Simulation summary

Q: What does r²SCAN+rVV10 give for CdMg2Se3 (Cmc2_1, no. 36)?
A: The V/N is 27 Å3/atom.

Measurements on ZnAs2 (P21/c) find a volume of 23.29 Å³/atom (diffraction).
Q: What does r2SCAN meta-GGA give for ZnAs2 (zinc diarsenide) (P2_1/c, no. 14)?
A: The V/N is 23 Å3/atom.

Q: What does r2SCAN meta-GGA give for Ni3CoGe8 (Pm-3m, no. 221)?
A: The V/N is 15 Å3/atom.

Task: estimate the HSE06 hybrid DFT result for Ta2Ca3O8 (I4_1/a, no. 88).
Answer: V/N 13 Å3/atom

Task: estimate the r2SCAN meta-GGA result for CuGeAsSe (Pca2_1, no. 29).
Answer: V/N 22 Å3/atom

Task: estimate the r²SCANh result for InBe16Ge15As32 (P-4, no. 81).
Answer: V/N 20 Å3/atom

Q: What does HSE06 hybrid DFT give for La16Mo7O48Se (Cm, no. 8)?
A: The V/N is 16 Å3/atom.

Task: estimate the r²SCAN+rVV10 result for IrSbSe4 (C2/m, no. 12).
Answer: V/N 25 Å3/atom